First-principles data

crystal & space group & case & theory & remark & result & lab value \\
\hline
Mg2AsP7 & P1 & -2% uniaxial strain along [001] & B3LYP & - & computed minimum direct band gap 1.738 eV & - \\
BaSrCo4P8 & P4/mmm & at 6 GPa & PBEsol+DMFT & - & largest persistent d-electron local moment in the paramagnet 0.154 μB; maximum short-time (τ = 0) d-shell moment 1.336 μB; ratio of the quasiparticle effective mass to the band mass 1.245 & - \\
ZrSi2GeO8 & Cm & - & GGA-PBEsol & - & electron effective mass 0.54 m_0 & - \\
V$_2$CoNi$_3$ & P4/mmm, No. 123 & - & PET-OMat-S (machine-learned potential) & - & volume per atom 12 Å³/atom & - \\
TaS2 & P42/mnm & - & r²SCAN & doubtful: it includes the strain energy of another functional's geometry & formation energy -1.0 eV atom⁻¹ & TaS2 (P63/mmc): formation enthalpy -354 kJ/mol (powder, Kubaschewski's thermochemical tables) \\
Ti$_3$Te$_4$ & R-3m, No. 166 & - & HSE & - & largest local magnetic moment (spin contribution) 1.544 μB & - \\
ordered Ge$_{0.75}$Si$_{0.25}$ & C2/m, No. 12 & [100] axis strained uniaxially by +1% & HSE06@PBE & - & computed minimum direct band gap 1.122 eV & - \\
ZrNi$_2$Cd$_5$ & I4/mmm, No. 139 & with the lattice vectors of ZrNi$_2$Al$_5$ & AM05 & - & density of electronic states g(E) within roughly 0.2 eV on either side of the Fermi level 0.626 states/eV per atom & - \\
Au$_5$NiBi & P4/mmm, No. 123 & - & PET-OMat-S (machine-learned potential) & - & formation energy 0.1 eV atom⁻¹ & - \\
VMn$_3$ & Pm-3m, No. 221 & - & DFT-LDA & doubtful: it includes the strain energy of another functional's geometry & formation energy 0.1 eV atom⁻¹ & - \\
RbKS & Pnma, No. 62 & - & DFT-LDA & - & electron effective mass 0.28 m_0 & - \\
CdLi$_2$SiTe$_4$ & I-42m, No. 121 & - & PET-OMat-S (machine-learned potential) & - & formation energy -0.5 eV atom⁻¹ & - \\